PBEsol run on AsCsZn in P-6m2, hexagonal finished: theoretical smallest direct gap = 0.432 eV
HISS run on Ag2SrTe2(10-11) surface in P-3m1, trigonal, 14.2 Å film finished: theoretical smallest direct gap = 2.277 eV
r2SCAN+D3(BJ) run on Sb2SeTe2 in P-1, triclinic, two-dimensional structure, 1 layer finished: theoretical smallest direct gap = 0.971 eV [expt.: bulk Sb2SeTe2 (alloy, R-3m): band gap = 0.24 eV (300 K, infrared transmission)]
HSE06 run on LiBeN in P21/c, (001) surface, 11.8 Å film finished: theoretical smallest direct gap = 2.876 eV
PBEsol run on MgO3Zn2(10-10) surface in P-3m1, trigonal, 5.2 Å film finished: theoretical smallest direct gap = 0.251 eV [expt.: MgO3Zn2 (alloy, P63mc): band gap = 3.99 eV (film, optical transmission)]
BEEF-vdW run on CdGe2O6Zn(001) surface in C2/c, monoclinic, 10.6 Å film finished: theoretical smallest direct gap = 1.766 eV
HSE06+D3 run on Br2Se2Zr in P-1, triclinic, two-dimensional structure, 2 layers finished: theoretical smallest direct gap = 2.258 eV
rev-vdW-DF2 run on Ag2CaGeS4(100) surface in I222, orthorhombic, 10.2 Å film finished: theoretical smallest direct gap = 0.863 eV
HSEsol run on BaSe3Si(001) surface in C2/m, monoclinic, 21.3 Å film finished: theoretical smallest direct gap = 3.110 eV
r2SCAN+D3(BJ) run on zirconium trisulfide in P2_1/m, monoclinic finished: theoretical smallest direct gap = 1.553 eV [expt.: smallest direct gap = 2.57 eV (ZrSe3 type, single crystal, E perpendicular to b, optical absorption)]
GW (G0W0@r2SCAN) run on GaMgSc in F-43m, cubic (remark: doubtful: the gap is so narrow that the bands may be crossed or inverted) finished: theoretical smallest direct gap = 0.618 eV
HISS+SOC run on Cd2MgSTe2 in Cm, monoclinic finished: theoretical smallest direct gap = 2.060 eV